Simulation summary

Crystal  Space group  Case  Method  Result  lab value
Tl$_2$HfSe$_3$  P2$_1$/m  -  r²SCAN  electronic permittivity by r2SCAN 9.29  -
(11-21) TiCoSi surface  P-62m  slab: large  learned potential, on a structure that it relaxed and DFT didn't  adsorption energy of H by a learned potential, on a structure that it relaxed and DFT didn't -0.92 eV; adsorption energy of N by a learned potential, on a structure that it relaxed and DFT didn't -1.44 eV; adsorption energy of H less that of N by a learned potential, on a structure that it relaxed and DFT didn't 0.52 eV  -
Y$_2$Zr$_3$Si$_4$  P2$_1$/c  -  r²SCAN  shear modulus 76 GPa; Young's modulus 186 GPa  -
Ca4Bi2O  I4/mmm  -  r²SCAN  volume 26.4 Å³/atom  -
MgSnO3  R3c  -  QSGW  theoretical band gap 6.17 eV  MgSnO3 (phase not stated): optical gap 3.38 eV (film, direct allowed, spray-deposited from 1:1 Mg:Sn solution, annealed at 500 C, Tauc plot)
(10-12) Zr$_2$VRe$_3$ surface  P6$_3$/mmc  -  r²SCAN  work function 3.93 eV  -
Pd$_4$AlSi  Pnma  -  r²SCAN  bulk modulus 161 GPa  -
Al$_4$B$_6$O$_{15}$  R3  -  HSE  net moment 0.00 μB/atom  -
Cu2CdTiSeS3  Cm  -  r²SCAN  density 4.61 g/cm³; energy above competing phases 65 meV/atom; cohesive energy 3.94 eV/atom  -
RhCuBe$_2$  P4/mmm  -  r²SCAN  net moment 0.00 μB/atom  -
(201) CuGa$_5$Se$_8$ surface  C2  -  r²SCAN  surface energy 0.46 J/m2  -
SiO$_2$  Ibam  -  r²SCAN  energy of formation -3.02 eV/atom  SiO2 (P3221): formation enthalpy -3.146 eV/atom (298.15 K, CODATA key value)
BaIrSi  P2$_1$3  -  r²SCAN  shear modulus 20 GPa; Young's modulus 56 GPa  -
Ta$_{24}$W$_7$Fe  Fm-3m  -  r²SCAN  density 17.12 g/cm³; energy above competing phases 42 meV/atom; cohesive energy 7.88 eV/atom  -
Hg3TeS2  Cc  (33-1) surface  r2SCAN+rVV10  surface energy 0.32 J/m2  -
(01-18) MnNi$_4$Zn$_3$ surface  R-3m  -  r²SCAN  adsorption energy of whole H2S in r2SCAN -0.50 eV  -
beta-MoB  -  -  r²SCAN  net moment 0.00 μB/atom  -
CsSmSiS$_4$  P2$_1$2$_1$2$_1$  -  r2SCAN+rVV10  energy of formation -1.70 eV/atom  -
Ru$_3$IrO$_8$  Immm  -  r²SCAN  density 8.22 g/cm³; energy above competing phases 0 meV/atom; cohesive energy 5.20 eV/atom; states at Fermi level 0.39 per eV per atom  -
AgHg3Cl8  P-1  -  r2SCAN+rVV10  volume 25.8 Å³/atom  -
LiBa$_{15}$Sn$_8$Te$_{24}$  P1  -  HSEsol  density 5.33 g/cm³; energy above competing phases 77 meV/atom  -
LaSnO  P4/nmm  -  r²SCAN  shear modulus 33 GPa; Young's modulus 87 GPa  -
(310) CdBe$_4$Te$_5$ surface  I-4  -  r²SCAN  surface energy 0.47 J/m2  -
Na$_3$AsSe$_3$  P2$_1$3  neutral missing As atom  r2SCAN+rVV10  change of the net moment by a vacancy 1 μB  -
Ag$_5$Cd$_3$  C2/m  -  r2SCAN+rVV10  net moment 0.00 μB/atom  -
La$_3$Ga$_4$  Immm  -  r²SCAN  shear modulus 34 GPa; Young's modulus 85 GPa  -
Hg$_{16}$Zn$_8$OSe$_{24}$  P1  non-spin-polarized  r2SCAN+rVV10  energy of formation -0.41 eV/atom  -
YAgSn  P6$_3$mc  -  r²SCAN  net moment 0.00 μB/atom  -
Bi$_{10}$Se$_3$  R-3m  -  HSE06+D3  theoretical band gap 0.00 eV  -
Sr$_3$LaAl$_3$TaO$_{12}$  Amm2  -  r²SCAN  bulk modulus 186 GPa  -
LaSc$_2$Te$_4$  Cmcm  -  r2SCAN+rVV10  shear modulus 27 GPa; Young's modulus 69 GPa  -
Sr$_2$TiO$_4$  Pbam  -  G₀W₀@r2SCAN  theoretical band gap by G0W0 4.73 eV  Sr2TiO4 (I4/mmm): band gap 3.5 eV (powder, UV-Vis against BaSO4)